DFT results

Experiment gives Sb2S3 (Pnma) a smallest direct gap of 1.72 eV (single crystal, optical absorption). Calculations on stibnite (antimony sulfide) (based on the r²SCAN-rVV10 crystal structure) with DD-RSH-CAM with spin-orbit coupling yield a calculated least direct gap of 1.83 eV.

In experiments on KFeO2 (Pbca), a = 5.577, b = 11.227, c = 15.89 Å (diffraction, on the paper's own axes). With r²SCAN0, we obtain for orthorhombic potassium ferrite (space group Pbca) a lattice constant a of 5.575 Å, a lattice constant b of 11.181 Å and a lattice constant c of 15.851 Å.

With SCAN, we obtain for pyrochlore Y2Ti2O7 (space group Fd-3m) a calculated least direct gap of 3.33 eV.

When CaSe (Fm-3m) is measured, a = 5.927 Å. Calculations on B1 calcium selenide with optB86b-vdW yield a lattice constant a of 5.899 Å.